## IrPdSi2(010) surface in P21/m, thickness t = 10.5 Å
PBEsol results
average DOS within approximately ±0.2 eV of the Fermi level: 0.368 states/eV per atom

## Mg2TiO4 in P4122, V substituting for Mg (6-fold site), 1 in 8
r2SCAN results
computed largest eigenvalue gap in the neighborhood of the Fermi level: 2.701 eV
computed gap between the highest occupied and lowest unoccupied levels: 0.666 eV

## AgBiF4(101) surface in P4/mmm, thickness t = 13.0 Å
vdW-DF3-opt2 results
ionization energy: 6.68 eV

## ordered MgGe0.5Si0.5N2(110) surface in Pmn21, thickness t = 8.4 Å
HSE06 results
EA: 2.16 eV

## Ca2Ga2O5 in Ima2, Cu substituting for Ga (6-fold site), 1 in 8
HSE06 results
computed largest eigenvalue gap in the neighborhood of the Fermi level: 2.422 eV
computed gap between the highest occupied and lowest unoccupied levels: 2.422 eV

## ScBiS2 in P1, neutral H interstitial, 32-atom cell, from the pure elements
r2SCAN results
remark: doubtful: a reported test of magnetic order or of stability may not show what is said of it
energy of formation: 0.37 eV

## SrYIr4 in F-43m
r2SCAN results
a-axis length: 7.613 Å

## ScMnAsO in P4/nmm
PBEsol+DMFT results
largest paramagnetic-state d-shell local moment at long times: 3.118 Bohr magnetons
instantaneous d-shell moment (maximum over sites): 3.385 Bohr magnetons

## Au3Ag2In in Pmmn, neutral Au-on-Ag antisite, 24-atom supercell
HSE06 results
average DOS within approximately ±0.4 eV of the Fermi level: 0.225 states/eV per atom

## HgHfTiAg in Cmm2
PBEsol results
volume per atom: 18.7 Å3/atom

## La2OSe2(110) surface in Cmc21, thickness t = 12.0 Å
PBEsol results
computed minimum direct energy gap: 1.635 eV

## MgSc2Hf in P4/mmm
AM05 results
average DOS within approximately ±0.4 eV of the Fermi level: 1.115 states/eV per atom

## ScPdNiGa in F-43m
r²SCAN+rVV10 results
average DOS within approximately ±0.4 eV of the Fermi level: 0.560 states/eV per atom

## Sc4PtNi2Au(11-20) surface in R-3m, thickness t = 4.6 Å
r2SCAN results
remark: doubtful
average DOS within approximately ±0.2 eV of the Fermi level: 0.920 states/eV per atom

## V9Mo2 in C2/m
HSE06 results
average DOS within approximately ±0.4 eV of the Fermi level: 1.036 states/eV per atom

## BaPtGaSn2 in I4mm, Sb-on-Sn substitution, dopant: Sb, 5%
r2SCAN results
a-axis length: 4.784 Å
unit-cell edge length c: 11.03 Å
average nearest-neighbor distance at the 4-coordinate dopant site: 2.858 Å
ΔV_atom/V_atom: 0.036 %

## HfZr2CN2 in I4/mmm
PET-OMAD-S (machine-learned potential) results
bulk modulus K: 237 GPa

## TiMn2O6 in P-31m
HSE06 results
remark: not the ground state
maximum site-projected spin moment: 2.891 Bohr magnetons

## In3GaAl3N7 in R3m, C substituting for N (site 3 of 7), 1 in 21
r²SCAN+D4 results
substitutional energy: 3.94 eV

## Y4Ag3Ga in R-3m
rMS-RPBEl results
average DOS within approximately ±0.4 eV of the Fermi level: 0.737 states/eV per atom

## Ti3Sn(100) surface in I4/mmm, thickness t = 4.0 Å
r²SCAN+D3(BJ) results
computed bandgap energy: 0.00 eV

## HfTi2B4 in Immm, Zr-on-Ti substitution, 1/10 substitution
MS0 results
average DOS within approximately ±0.4 eV of the Fermi level: 0.342 states/eV per atom

## wolframite InTaO4 in P2/c
r2SCAN results
a-axis length: 4.842 Å
lattice parameter b: 5.799 Å
unit-cell edge length c: 5.168 Å
angle β between the conventional lattice vectors a and c: 91.32 °
lab value: a = 4.826, b = 5.775, c = 5.155 Å (wolframite, powder XRD, on the paper's own axes)

## Cd2Hg2SeTe2S in Cm
PBEsol results
alloy formation enthalpy from the P3m1 parent compounds Cd2Hg2SeTe3 and Cd2Hg2SeS3: 6.534 meV atom⁻¹

## TiSe2 in R-3m, sheet, 1 layer
N12 results
remark: doubtful: it includes the strain energy of another functional's geometry
formation enthalpy: -1.06 eV atom⁻¹

## Sc2TeSe in P-6m2, neutral C interstitial, 48-atom cell
r2SCAN results
largest host-atom relaxation distance: 0.616 Å

## K2NiF6(111) surface in Fm-3m, thickness t = 14.0 Å
r2SCAN results
EA: 5.60 eV

## MgPd7Sb2As2 in C2/m, Pb-on-As substitution, 1/8 substitution
PBEsol results
remark: doubtful
substitutional energy: 0.88 eV

## Li2PbGeS3Se(010) surface in Cm, thickness t = 9.2 Å
PBEsol results
ionization energy: 5.15 eV

## KFeMo2O8(10-10) surface in P-3m1, thickness t = 4.9 Å
LDA+U results
maximum site-projected spin moment: 3.121 Bohr magnetons

## Ge7C in Pmm2
HSE06 results
average DOS within approximately ±0.4 eV of the Fermi level: 0.037 states/eV per atom

## Ta4N5 in I4/m, Sb-on-Ta substitution, dopant: Sb, 25%
HSE06 results
average DOS within approximately ±0.4 eV of the Fermi level: 0.168 states/eV per atom